crystal & symmetry & system & lab value & method & remark & result \\
\hline
Co$_3$GeSi$_2$ & Cmmm, no. 65 & - & - & vdW-DF & - & density of states within about 0.2 eV of the Fermi energy 0.836 states/eV per atom; spin polarization near E$_F$ -49.30 %; largest local spin magnetic moment μ$_{spin}$ 0.529 μB \\
NbVO4 & Cmmm & - & - & DFT (PBEsol) & - & magnetization M 0.30 Bohr magnetons per atom \\
Cs2CrMnF10 & Pmc21 & - & - & PBE+U & - & largest local spin magnetic moment μ$_{spin}$ 2.950 μB \\
Se$_2$S & C2, no. 5 & - & - & PBE+D3(BJ) & - & shortest bond length from Se to its first coordination sphere 2.269 Å; distance from selenium to the furthest atom in its first coordination sphere 2.434 Å \\
A-lanthanum oxide & - & - & La2O3 (Ia-3): volume = 18.62 Å³/atom (diffraction) & DFT (PBEsol) & - & V/N 16.0 A^3/atom \\
SbInSe2Te & R3m & - & - & PBE+D3(BJ) & - & cell length a 4.119 Å; unit cell dimension c 28.04 Å; mass density 6.314 g/cm^3; mean NN distance 2.854 Å \\
Ba$_3$ZrSn$_2$O$_9$ & P4/mmm, no. 123 & - & - & rigid-ion Morse (force field) & - & isotropic shear modulus μ (Hill approximation) 97.14 GPa; Young's modulus E in the Hill approximation 243.1 GPa; VRH Poisson's ratio 0.251; polycrystalline P-wave velocity 6.535 km s⁻¹; polycrystalline transverse sound velocity 3.767 km s⁻¹; Debye temperature from elastic constants 513.0 K \\
CSi9 & Imm2 & - & - & DFT (PBEsol) & - & V/N 17.7 A^3/atom \\
GeSn$_2$N$_4$ & P2$_1$/m, no. 11 & - & - & DFT (PBEsol) & - & lowest zone-center optical phonon frequency (negative if imaginary) 60.90 cm-1 \\
Ge$_2$VSbTe$_5$ & P3m1, no. 156 & - & - & rev-vdW-DF2 & - & density of states within about 0.2 eV of the Fermi energy 0.445 states/eV per atom; spin polarization near E$_F$ 90.53 %; largest local spin magnetic moment μ$_{spin}$ 2.106 μB \\
Sr$_3$Ge$_2$As$_4$ & P2$_1$/c, no. 14 & (001) in-plane biaxial strain of +2%, no out-of-plane cell relaxation & - & DFT (PBEsol) & - & theoretical direct gap E$_g$,dir 0.784 eV \\
Mn$_2$Ta$_2$O$_7$ & Fd$\bar{3}$m, no. 227 & (001)-layered antiferromagnetic order & - & DFT (PBE) & - & largest local spin magnetic moment μ$_{spin}$ 4.424 μB; ΔE vs. FM start -18.23 meV per Mn atom \\
LiAgO & F$\bar{4}$3m, no. 216 & - & - & DFT-LDA & doubtful: it includes the strain energy of another functional's geometry & heat of formation -0.84 eV/atom \\
NbReSi & P$\bar{6}$2m, no. 189 & - & - & DFT (PBE) & - & density of states within about 0.2 eV of the Fermi energy 0.696 states/eV per atom \\
W4SSe7 & P3m1 & -2.4% biaxial strain in the (0001) plane & - & PBE+D3(BJ) & - & average electron effective mass 0.42 mₑ \\
W3Mo5N8 & P-6m2 & - & - & MACE-MPA-0 (machine-learned potential) & - & lowest zone-center optical phonon frequency (negative if imaginary) 56.79 cm-1 \\
Au$_2$BiScO$_4$ & P$\bar{3}$m1, no. 164 & (0001)-plane biaxial strain: +0.75% & - & HSE06 hybrid DFT & - & theoretical bandgap energy 2.19 eV \\
LaIrGe & I4$_1$md, no. 109 & - & - & DFT (PBEsol) & - & C$_{33}$ 198.2 GPa; C$_{44}$ 14.05 GPa; VRH Poisson's ratio 0.409; polycrystalline P-wave velocity 3.817 km s⁻¹; polycrystalline transverse sound velocity 1.494 km s⁻¹; Debye temperature from elastic constants 179.7 K \\
Ti$_5$Nb$_2$N$_7$ & C2/m, no. 12 & - & - & DFT (PBE) & without LO-TO splitting & highest phonon wavenumber at q = 0 (without LO–TO splitting) 589 cm-1 \\
Sb$_3$N$_5$ & Cmcm, no. 63 & [001] axis strained uniaxially by -1.2% & - & DFT (PBEsol) & - & V/N 13.7 A^3/atom \\
WC-type niobium nitride & - & (11$\bar{2}$0)-plane biaxial strain: +1.5% & unstrained NbN (δ, cubic, Fm-3m): band gap = 0 eV (a metal, no gap) & r2SCAN meta-GGA & - & theoretical bandgap energy 0.00 eV \\
KLaSn$_2$O$_6$ & P4/mmm, no. 123 & pressurized to 5 GPa & - & DFT (PBE) & - & V/N 13.4 A^3/atom \\
Ca$_4$CBr$_4$ & I4/mmm, no. 139 & - & - & PBE0@PBE & - & theoretical direct gap E$_g$,dir 1.669 eV \\
GaSbBN$_3$ & P3m1, no. 156 & lattice parameters set to GaAlBN$_3$ values & - & DFT-LDA & - & density of states within about 0.4 eV of the Fermi energy 0.114 states/eV per atom \\